Simulation summary

PBE predicts that Ba$_5$Bi$_3$Br in P6$_3$/mcm, hexagonal has a mass density of 6.20 g/cm^3, a formation energy with respect to competing phases of -25 meV per atom, a cohesive energy (E$_{coh}$) of 3.27 eV per atom and a Fermi-level density of states of 0.00 per eV per atom.

r2SCAN predicts that Ca$_2$FeO$_4$ in Cmce, orthorhombic (remark: the magnetic order is undecided) has a largest site-resolved magnetic moment of 3.01 μB, a saturation magnetic polarisation J$_s$ of 0.53 T, an absolute spin polarisation at the Fermi level of 30 % and an energy change from FM to the most stable non-FM ordering of 0.0 meV per magnetic atom.

r2SCAN+rVV10 gives RhTeCl in P63/mmc a static dielectric constant of 12.4.

vdW-DF3-opt2 predicts that BiHgS2Cl in C2/m has a formation energy per atom of -0.47 eV per atom.

r2SCAN+rVV10 gives Ca$_3$(CN$_2$)Te$_2$ in C2/m, monoclinic an average volume per atom of 22.9 Å³ per atom.

PBE predicts that H$_6$Si$_5$O$_7$ in C2, monoclinic has a theoretical energy band gap of 6.42 eV.

r2SCAN+U predicts that LiTiVO4 in Imma has a largest site-resolved magnetic moment of 1.47 μB, a saturation magnetic polarisation J$_s$ of 0.00 T and an energy change from FM to the most stable non-FM ordering of -8 meV per magnetic atom.

PBE predicts that Pa$_3$UN$_6$ in P2/m, monoclinic has a net magnetic moment μ of 0.00 μB/atom.

In the lab, CaFeO3 (Pnma) shows an ordered moment of 3.5 μB (for Fe, the larger of two Fe moments, in a spiral model, at 15 K, by neutron diffraction, on a powder). r2SCAN+U predicts that CaFeO3 in R3 has a largest site-resolved magnetic moment of 3.90 μB, a saturation magnetic polarisation J$_s$ of 0.79 T and an energy change from FM to the most stable non-FM ordering of 4 meV per magnetic atom.

r2SCAN gives MgCuBe in Cmcm, orthorhombic a mass density of 4.21 g/cm^3, a formation energy with respect to competing phases of 28 meV per atom, a cohesive energy (E$_{coh}$) of 3.23 eV per atom and a Fermi-level density of states of 0.22 per eV per atom.

r2SCAN+rVV10 predicts that CuPt-ordered GaAs$_{0.5}$P$_{0.5}$ in R3m, rhombohedral has an average volume per atom of 21.3 Å³ per atom.

r2SCAN predicts that Co$_3$Ni$_2$Be$_4$B in P4/mmm, tetragonal has a modulus of rigidity of 140.1 GPa.

HSE06 gives Na$_2$CdSe$_2$ in Pbcn, orthorhombic a theoretical smallest direct band-gap energy E$_g$,dir of 2.35 eV.

r2SCAN predicts that CaO2 in Pna21 has a r2SCAN high-frequency relative permittivity of 3.21.

r2SCAN predicts that BaZr(BO$_3$)$_2$ in P2$_1$/m, monoclinic has a net magnetic moment μ of 0.00 μB/atom.

r2SCAN predicts that LiBePO$_4$ in P2$_1$/c, monoclinic has an average volume per atom of 9.9 Å³ per atom.